Simulation summary

We ran HSE06+D3 on a sheet of LuOBr (two layers, parallel, Br over Lu) and found that its theoretical band gap is 5.16 eV. When BaGa3Al [I4mm] is calculated with MACE-MPA-0 (machine-learned potential), the bulk modulus is 48 GPa. When PdTeSe [P3m1] (m/n superlattice, m = 1, n = 1) is calculated with DFT-LDA, the density of states within about 0.4 eV of the Fermi level is 0.436 states/eV per atom. We ran HSE06 hybrid DFT on RuTa [P4/nmm] (remark: doubtful: it includes the strain energy of another functional's geometry) and found that its formation energy is -0.31 eV/atom. When HgZnCdMgSe<sub>4</sub> [Pm] (m/n superlattice, m = 2, n = 2) is calculated with PET-OMAD-S (machine-learned potential), the volume is 26.2 Å³/atom. We ran BEEF-vdW on a 2D slab of Ga<sub>2</sub>Mn<sub>2</sub>Se<sub>5</sub> (remark: not the ground state) and found that its work function is 4.29 eV. When Ba3SnO (Pm-3m) is measured, the volume is 32.34 Å³/atom (diffraction). We ran SevenNet-l3i5 (machine-learned potential) on antiperovskite Ba3SnO [Pm-3m] and found that its volume is 33.7 Å³/atom. When Zr<sub>2</sub>ScLaP<sub>4</sub> [P2/m] (m/n superlattice, m = 1, n = 1) is calculated with HSE06 hybrid DFT, the density of states within about 0.4 eV of the Fermi level is 0.311 states/eV per atom. When Fe<sub>3</sub>Mn [P4/mmm] is calculated with DFT-LDA, the density of states within about 0.4 eV of the Fermi level is 1.255 states/eV per atom, the spin polarisation near the Fermi level is 35.46 % and the largest spin moment on one atom is 2.231 μB. We ran r2SCAN meta-GGA on GdCsSeS [P2/c] (m/n superlattice, m = 2, n = 2) (remark: doubtful) and found that its electron effective mass is 0.46 m_e. When TaNbAl6 [P4/mmm] (1 + 1 superlattice) is calculated with DFT (PBEsol), the density of states within about 0.4 eV of the Fermi level is 0.177 states/eV per atom. We ran DFT (PBEsol) on Mo<sub>3</sub>Cr<sub>3</sub>Si<sub>2</sub> [R-3] (m/n superlattice, m = 2, n = 2) and found that its density of states within about 0.4 eV of the Fermi level is 0.618 states/eV per atom.